{"compound": "InBP2", "space_group": "R3m", "method": "MACE-MPA-0 (machine-learned potential)", "Hill-averaged shear modulus G_H [GPa]": 22.46, "polycrystalline Young's modulus (Hill) [GPa]": 61.01, "elastic constant C11 [GPa]": 84.29, "elastic constant C12 [GPa]": 42.12, "elastic constant C13 [GPa]": 76.16, "elastic constant C33 [GPa]": 180.0}
{"compound": "HfZrTiSiO8", "space_group": "I-4m2", "method": "MACE-MPA-0+D3(BJ) (machine-learned potential)", "Hill-averaged shear modulus G_H [GPa]": 71.82, "polycrystalline Young's modulus (Hill) [GPa]": 193.1, "elastic constant C11 [GPa]": 363.9, "elastic constant C12 [GPa]": 82.79, "elastic constant C13 [GPa]": 141.2, "elastic constant C33 [GPa]": 425.8}
{"compound": "LaYCl6", "space_group": "P-6", "method": "PBEsol", "Hill-averaged shear modulus G_H [GPa]": 20.35, "polycrystalline Young's modulus (Hill) [GPa]": 52.13, "ω_max(Γ) of the simulation cell [cm^-1]": 260.2, "Poisson's ratio ν_H in the Hill approximation": 0.281, "isotropic aggregate V_P [km s⁻¹]": 4.218, "polycrystalline transverse sound velocity [km s⁻¹]": 2.328}
{"compound": "ordered Sn0.5Ge0.25Si0.25", "space_group": "R3m", "method": "PBE", "remark": "doubtful", "Hill-averaged shear modulus G_H [GPa]": 30.92, "polycrystalline Young's modulus (Hill) [GPa]": 76.96, "elastic constant C11 [GPa]": 95.72, "elastic constant C12 [GPa]": 31.29, "elastic constant C13 [GPa]": 23.78, "elastic constant C33 [GPa]": 102.9}
{"compound": "B2SbAs", "space_group": "P-4m2", "method": "AM05", "Hill-averaged shear modulus G_H [GPa]": 102.5, "polycrystalline Young's modulus (Hill) [GPa]": 238.9, "mixing energy relative to BSb and BAs in the F-43m structure [meV/atom]": 61.71, "Poisson's ratio ν_H in the Hill approximation": 0.166, "isotropic aggregate V_P [km s⁻¹]": 6.657, "polycrystalline transverse sound velocity [km s⁻¹]": 4.214}
{"compound": "GaAlNP", "space_group": "P3m1", "method": "PBE", "remark": "doubtful", "Hill-averaged shear modulus G_H [GPa]": 52.65, "polycrystalline Young's modulus (Hill) [GPa]": 134.6, "elastic constant C11 [GPa]": 157.3, "elastic constant C12 [GPa]": 71.80, "elastic constant C13 [GPa]": 53.16, "elastic constant C33 [GPa]": 250.2}
{"compound": "In2Ga3As5", "space_group": "C2", "method": "PET-OMat-S (machine-learned potential)", "Hill-averaged shear modulus G_H [GPa]": 30.92, "polycrystalline Young's modulus (Hill) [GPa]": 77.93, "Poisson's ratio ν_H in the Hill approximation": 0.260, "H_V (empirical estimate) [GPa]": 4.669, "isotropic aggregate V_P [km s⁻¹]": 4.286, "polycrystalline transverse sound velocity [km s⁻¹]": 2.440}
{"compound": "ordered Bi2S0.5Se2.5", "space_group": "C2/m", "method": "PET-OMat-S+D3(BJ) (machine-learned potential)", "Hill-averaged shear modulus G_H [GPa]": 18.47, "polycrystalline Young's modulus (Hill) [GPa]": 47.33}
{"compound": "ordered PtSe0.25S1.75", "space_group": "P3m1", "method": "PBE+D3(BJ)", "remark": "doubtful", "Hill-averaged shear modulus G_H [GPa]": 46.61, "polycrystalline Young's modulus (Hill) [GPa]": 111.2, "elastic constant C11 [GPa]": 225.0, "elastic constant C12 [GPa]": 65.40, "elastic constant C13 [GPa]": 33.70, "elastic constant C33 [GPa]": 37.03}
{"compound": "YScGa4N6", "space_group": "Cm", "method": "SevenNet-l3i5 (machine-learned potential)", "Hill-averaged shear modulus G_H [GPa]": 58.62, "polycrystalline Young's modulus (Hill) [GPa]": 155.6}
{"compound": "orthorhombic perovskite BaPbO3", "method": "SevenNet-0 (machine-learned potential)", "Hill-averaged shear modulus G_H [GPa]": 29.22, "polycrystalline Young's modulus (Hill) [GPa]": 79.34, "Poisson's ratio ν_H in the Hill approximation": 0.357, "isotropic aggregate V_P [km s⁻¹]": 4.085, "polycrystalline transverse sound velocity [km s⁻¹]": 1.925, "θ_D from elastic constants [K]": 253.2, "experiment": "BaPbO3 (phase not stated): Debye temperature 166 K (oxygen-deficient, n-type)"}
{"compound": "In5N2As3", "space_group": "R3m", "method": "PET-OMAD-S (machine-learned potential)", "Hill-averaged shear modulus G_H [GPa]": 25.00, "polycrystalline Young's modulus (Hill) [GPa]": 67.01, "elastic constant C11 [GPa]": 103.6, "elastic constant C12 [GPa]": 50.25, "elastic constant C13 [GPa]": 46.39, "elastic constant C33 [GPa]": 138.6}
{"compound": "SnGe2SiO8", "space_group": "C2", "method": "MACE-MPA-0 (machine-learned potential)", "Hill-averaged shear modulus G_H [GPa]": 22.24, "polycrystalline Young's modulus (Hill) [GPa]": 45.85, "ω_max(Γ) of the simulation cell [cm^-1]": 987.6, "Poisson's ratio ν_H in the Hill approximation": 0.031, "isotropic aggregate V_P [km s⁻¹]": 3.657, "polycrystalline transverse sound velocity [km s⁻¹]": 2.544}
{"compound": "MgSiO3", "space_group": "R3c", "method": "rigid-ion Morse (force field)", "Hill-averaged shear modulus G_H [GPa]": 93.22, "polycrystalline Young's modulus (Hill) [GPa]": 243.3, "elastic constant C11 [GPa]": 423.1, "elastic constant C12 [GPa]": 174.7, "elastic constant C13 [GPa]": 97.49, "elastic constant C33 [GPa]": 323.7, "experiment": "MgSiO3 (bridgmanite (perovskite)): shear modulus 175 GPa (polycrystal, 298 K, Brillouin scattering); MgSiO3 (phase not stated): Young's modulus 90 GPa (ceramic)"}
{"compound": "Y3GaO6", "space_group": "R3", "method": "SevenNet-0 (machine-learned potential)", "Hill-averaged shear modulus G_H [GPa]": 57.21, "polycrystalline Young's modulus (Hill) [GPa]": 151.2, "ω_max(Γ) of the simulation cell [cm^-1]": 584.5, "mixing energy relative to Y2O3 and Ga2O3 in the R-3c structure [meV/atom]": 42.67, "Poisson's ratio ν_H in the Hill approximation": 0.321, "isotropic aggregate V_P [km s⁻¹]": 6.403}
{"compound": "ZnSnBr6", "space_group": "R3", "method": "PBE+D3(BJ)", "Hill-averaged shear modulus G_H [GPa]": 8.38, "polycrystalline Young's modulus (Hill) [GPa]": 21.22, "elastic constant C11 [GPa]": 39.38, "elastic constant C12 [GPa]": 15.04, "elastic constant C13 [GPa]": 4.23}
{"compound": "ordered Zn0.5Cd0.5O", "space_group": "P-4m2", "method": "r²SCAN", "Hill-averaged shear modulus G_H [GPa]": 25.18, "polycrystalline Young's modulus (Hill) [GPa]": 70.84, "mixing energy relative to ZnO and CdO in the F-43m structure [meV/atom]": 22.76, "Poisson's ratio ν_H in the Hill approximation": 0.407, "isotropic aggregate V_P [km s⁻¹]": 5.052, "polycrystalline transverse sound velocity [km s⁻¹]": 2.002}
{"compound": "Se", "space_group": "P3121", "method": "PET-OMat-S+D3(BJ) (machine-learned potential)", "Hill-averaged shear modulus G_H [GPa]": 15.01, "polycrystalline Young's modulus (Hill) [GPa]": 37.57, "elastic constant C11 [GPa]": 34.93, "elastic constant C12 [GPa]": 10.30, "elastic constant C13 [GPa]": 22.41, "elastic constant C33 [GPa]": 70.67, "experiment": "shear modulus 9.2 GPa (trigonal, isotropic value for single-crystal data), Young's modulus 23.4 GPa (trigonal, isotropic value calculated from elastic data), C11 18.7 GPa (hexagonal, single crystal, 300 K), C12 6.6 GPa (at room temperature, on a single crystal), C13 20.2 GPa (single crystal), C33 74.1 GPa"}
{"compound": "Ru7Rh3", "space_group": "P-6m2", "method": "PET-OMAD-S (machine-learned potential)", "Hill-averaged shear modulus G_H [GPa]": 172.1, "polycrystalline Young's modulus (Hill) [GPa]": 437.2, "elastic constant C11 [GPa]": 560.9, "elastic constant C12 [GPa]": 175.6, "elastic constant C13 [GPa]": 199.4, "elastic constant C33 [GPa]": 581.5}
{"compound": "IrPtSi2", "space_group": "P2_1/m", "method": "SevenNet-0 (machine-learned potential)", "Hill-averaged shear modulus G_H [GPa]": 29.92, "polycrystalline Young's modulus (Hill) [GPa]": 84.13}
{"compound": "SnSi2Ge3", "space_group": "P3m1", "method": "PBEsol", "Hill-averaged shear modulus G_H [GPa]": 44.93, "polycrystalline Young's modulus (Hill) [GPa]": 110.7, "elastic constant C11 [GPa]": 133.4, "elastic constant C12 [GPa]": 38.68, "elastic constant C13 [GPa]": 32.48, "elastic constant C33 [GPa]": 146.4}
{"compound": "ordered AlP0.5As0.5", "space_group": "R3m", "method": "MACE-MPA-0 (machine-learned potential)", "Hill-averaged shear modulus G_H [GPa]": 39.02, "polycrystalline Young's modulus (Hill) [GPa]": 102.4, "elastic constant C11 [GPa]": 152.0, "elastic constant C12 [GPa]": 64.47, "elastic constant C13 [GPa]": 55.80, "elastic constant C33 [GPa]": 162.4}
{"compound": "Ti2AlGaO6", "space_group": "R3", "method": "SevenNet-0 (machine-learned potential)", "Hill-averaged shear modulus G_H [GPa]": 55.34, "polycrystalline Young's modulus (Hill) [GPa]": 150.4, "ω_max(Γ) of the simulation cell [cm^-1]": 556.3, "mixing energy relative to TiAlO3 and TiGaO3 in the R3c structure [meV/atom]": 2.434}
{"compound": "Mn2Fe2Co10NiPd", "space_group": "I4/mmm", "method": "PET-OMat-S (machine-learned potential)", "Hill-averaged shear modulus G_H [GPa]": 78.29, "polycrystalline Young's modulus (Hill) [GPa]": 190.7, "ω_max(Γ) of the simulation cell [cm^-1]": 285.8, "mixing energy relative to MnFeCo5Ni and MnFeCo5Pd in the P4/mmm structure [meV/atom]": 5.459, "Poisson's ratio ν_H in the Hill approximation": 0.218, "isotropic aggregate V_P [km s⁻¹]": 4.931}